SevenNet-l3i5 (machine-learned potential) predicts that a 2D sheet of Ta2Te (P4/nmm) (1 ML) (remark: doubtful: it includes the strain energy of another functional's geometry) has a heat of formation of -0.24 eV atom⁻¹.
DFT (PBEsol) predicts that InGa3Al4P6As2 (Pm) has a heat of formation of -0.43 eV atom⁻¹.
MACE-MPA-0 (machine-learned potential) predicts that MgCd2ZnS2O2 (Amm2) has a heat of formation of -1.26 eV atom⁻¹.
PBE+D3 predicts that Sb4SeTe5 (C2/m) (remark: doubtful: it includes the strain energy of another functional's geometry) has a heat of formation of -0.15 eV atom⁻¹.
DFT (PBEsol) predicts that TeSe (C2) (remark: doubtful: it includes the strain energy of another functional's geometry) has a heat of formation of 0.02 eV atom⁻¹.
DFT (PBEsol) gives BaSrHf2O6 (P4/mmm) a heat of formation of -3.40 eV atom⁻¹.
DFT (PBE) gives Li2S3 (Cmc21) (remark: doubtful: it includes the strain energy of another functional's geometry) a heat of formation of -0.70 eV atom⁻¹.
DFT (PBEsol) predicts that Sc3Al2GaN6 (C2/m) has a heat of formation of -1.37 eV atom⁻¹.
DFT (PBE) gives Ge5SSeTe3 (Cm) a heat of formation of -0.14 eV atom⁻¹.
MACE-MPA-0 (machine-learned potential) predicts that HfGe2SiO8 (Pm) has a heat of formation of -2.44 eV atom⁻¹.
DFT-LDA predicts that monoclinic CoGe (C2/m) (remark: doubtful: it includes the strain energy of another functional's geometry) has a heat of formation of -0.23 eV atom⁻¹.
r2SCAN meta-GGA gives WPt3 (I4/mmm) a heat of formation of -0.25 eV atom⁻¹.
PBE+D3(BJ) gives InSe (R3m) a heat of formation of -0.49 eV atom⁻¹. In the lab, InSe (R3m) shows a formation enthalpy of -118 kJ/mol (powder, 298 K, standard enthalpy from Barin's thermochemical tables).
rVV10 predicts that ordered PdSe1.5S0.5 (P21) has a heat of formation of -0.27 eV atom⁻¹.
DFT (PBEsol) predicts that InAlO3 (C2/m) has a heat of formation of -2.34 eV atom⁻¹.
DFT (PBE) gives Ta2O5 (Cmmm) a heat of formation of -2.84 eV atom⁻¹. Experimentally, Ta2O5 (β, orthorhombic) has a formation enthalpy of -2045.3 kJ/mol.
r2SCAN+D3(BJ) gives SnGeCSiO8 (Imm2) (remark: doubtful: it includes the strain energy of another functional's geometry) a heat of formation of -1.71 eV atom⁻¹.
DFT (PBEsol) gives CoNiPt2 (I4/mmm) a heat of formation of -0.09 eV atom⁻¹.
PET-OMAD-S (machine-learned potential) gives ordered AgMg1.5Zn0.5 (P63/mmc) a heat of formation of 0.06 eV atom⁻¹.
optB88-vdW predicts that PbSnO2Cl2 (Pc) (remark: doubtful: it includes the strain energy of another functional's geometry) has a heat of formation of -1.34 eV atom⁻¹.
PET-OMat-S (machine-learned potential) predicts that NiAuAg6In4 (Cm) has a heat of formation of -0.04 eV atom⁻¹.
PET-MAD-S 1.6 (machine-learned potential) predicts that Cd2HgF6 (Immm) has a heat of formation of -2.22 eV atom⁻¹.
DFT (PBE) gives TaNbW2Mo2 (Amm2) (remark: doubtful: it includes the strain energy of another functional's geometry) a heat of formation of -0.05 eV atom⁻¹.
DFT-LDA predicts that a 2D sheet of FeNiI4 (P21/m) (1 ML) (remark: doubtful: it includes the strain energy of another functional's geometry) has a heat of formation of -0.27 eV atom⁻¹.
PW91 predicts that NaLiTaNbO6 (R3) (remark: doubtful: it includes the strain energy of another functional's geometry) has a heat of formation of -2.65 eV atom⁻¹.
DFT-LDA predicts that In3GaSe2S2 (P3m1) (remark: doubtful: it includes the strain energy of another functional's geometry) has a heat of formation of -0.56 eV atom⁻¹.
MACE-MPA-0 (machine-learned potential) predicts that Sb4Se3Te3 (C2/m) has a heat of formation of -0.21 eV atom⁻¹.
DFT (PBE) gives Ge5Si9 (C2) a heat of formation of 0.02 eV atom⁻¹.
r2SCAN meta-GGA predicts that NbPt2 (Immm) (remark: doubtful: it includes the strain energy of another functional's geometry) has a heat of formation of -0.75 eV atom⁻¹.
DFT-LDA gives ordered InSe0.5S0.5 (P63mc) (remark: doubtful: it includes the strain energy of another functional's geometry) a heat of formation of -0.55 eV atom⁻¹.
r2SCAN+rVV10 predicts that Al4B4N4As3P (P-6m2) (remark: doubtful: it includes the strain energy of another functional's geometry) has a heat of formation of -0.41 eV atom⁻¹.
r2SCAN meta-GGA gives alpha-LiBO2 a heat of formation of -2.59 eV atom⁻¹. When LiBO2 (P21/c) is measured, the formation enthalpy is -1019.2 kJ/mol (298.15 K).